Computed values

1. 2H-MoSe2 (P63/mmc), under +3.6% of biaxial strain in the (0001) plane: rev-vdW-DF2 a-axis lattice constant 3.396 Å, unit cell dimension c 12.84 Å [experiment: unstrained MoSe2 (2H, P63/mmc): a = 3.288, c = 12.92 Å]
2. cubic stannic sulfide (#227): GGA-PBE a-axis lattice constant 10.54 Å, crystal density 4.144 g/cm3, nearest-neighbor distance averaged over all atoms 2.602 Å, minimum interatomic distance 2.602 Å [experiment: SnS2 (P-3m1): density = 4.5 g/cm³ (288 to 298 K)]
3. tetragonal In<sub>4</sub>SbAs<sub>3</sub> (#111), point defect Se<sub>As</sub> (site 1 of 2), under +3% of biaxial strain in the (001) plane, 16.7% Se: GGA-PBEsol a-axis lattice constant 6.370 Å, unit cell dimension c 6.075 Å, mean dopant–neighbour distance over the 4 closest atoms 2.782 Å, ΔV<sub>atom</sub>/V<sub>atom</sub> 1.213 %
4. monoclinic SnGe<sub>2</sub>Te<sub>3</sub> (#8): GGA-PBE a-axis lattice constant 18.97 Å, lattice parameter b 4.310 Å, unit cell dimension c 4.500 Å, crystal density 5.955 g/cm3, nearest-neighbor distance averaged over all atoms 2.891 Å, angle β between the conventional lattice vectors a and c 101.4 degrees
5. tetragonal CuHf<sub>2</sub>Sb<sub>3</sub> (#115): GGA-PBE a-axis lattice constant 3.922 Å, unit cell dimension c 8.569 Å [experiment: a = 3.922, c = 8.595 Å (diffraction)]
6. rhombohedral Sb<sub>2</sub>Se<sub>2</sub>Te (#166): PBE+D3(BJ) a-axis lattice constant 4.112 Å, unit cell dimension c 28.54 Å, crystal density 6.308 g/cm3, nearest-neighbor distance averaged over all atoms 2.880 Å, average interlayer spacing 9.512 Å [experiment: a = 4.115 Å (tetradymite type)]
7. In3GaO6 (R3), Sn substituting for In (site 3 of 3), 1 in 12: GGA-PBEsol a-axis lattice constant 5.409 Å, unit cell dimension c 14.26 Å, mean dopant–neighbour distance over the 6 closest atoms 2.125 Å, ΔV<sub>atom</sub>/V<sub>atom</sub> 0.819 %
8. wurtzite AlAs (P63mc), Ge substituting for Al, 12.5% Ge: r²SCAN a-axis lattice constant 4.029 Å, unit cell dimension c 6.579 Å, mean dopant–neighbour distance over the 4 closest atoms 2.530 Å, ΔV<sub>atom</sub>/V<sub>atom</sub> 1.070 %
9. orthorhombic indium(II) sulfide, point defect Cd<sub>In</sub>, 6.25% Cd: GGA-PBEsol a-axis lattice constant 4.206 Å, lattice parameter b 10.84 Å, unit cell dimension c 3.939 Å, mean dopant–neighbour distance over the 4 closest atoms 2.642 Å, ΔV<sub>atom</sub>/V<sub>atom</sub> -2.809 %
10. hexagonal WMoS<sub>4</sub> (#187), point defect In<sub>Mo</sub>, 1 in 4: PBE+D3(BJ) a-axis lattice constant 3.222 Å, unit cell dimension c 11.96 Å, mean dopant–neighbour distance over the 6 closest atoms 2.541 Å, ΔV<sub>atom</sub>/V<sub>atom</sub> 3.382 %
11. tetragonal CdZnTe<sub>2</sub> (#122): GGA-PBEsol a-axis lattice constant 6.301 Å, unit cell dimension c 12.49 Å, crystal density 5.802 g/cm3, nearest-neighbor distance averaged over all atoms 2.679 Å, minimum interatomic distance 2.636 Å
12. hexagonal SrAu<sub>2</sub> (#191): GGA-PBE a-axis lattice constant 4.800 Å, unit cell dimension c 3.937 Å